Simulation summary

Within LDA, Ag4CoCuSn2 (Pm, no. 6) (periodic 2/2 multilayer) (remark: doubtful: it includes the strain energy of another functional's geometry) is found to have a formation energy of 0.09 eV/atom.

Measurements on NaCl (Fm-3m) find a formation enthalpy of -411.2 kJ/mol (298 K, Kubaschewski thermochemical tables). halite (NaCl) was studied in MACE-MPA-0 (machine-learned potential), where its formation energy equals -1.91 eV/atom.

Within PBE+D3(BJ), a 2D form of HfSTe is found to have a formation energy of -1.14 eV/atom.

TiPd2NiSi4 (Pm, no. 6) was studied in PBE, where its formation energy equals -0.44 eV/atom.

Within PBE, ordered CdSe0.5Te0.5 (P3m1, no. 156) is found to have a formation energy of -0.52 eV/atom.

WReSe4 (P-6m2) was studied in r2SCAN+rVV10 (remark: doubtful: it includes the strain energy of another functional's geometry), where its formation energy equals -0.34 eV/atom.

AgPtCuAl (P4/mmm, no. 123) (periodic 2/2 multilayer) was studied in r2SCAN (remark: doubtful: it includes the strain energy of another functional's geometry), where its formation energy equals -0.37 eV/atom.

SrMnO3 (P63/mmc) was studied in PBE, where its formation energy equals -2.24 eV/atom.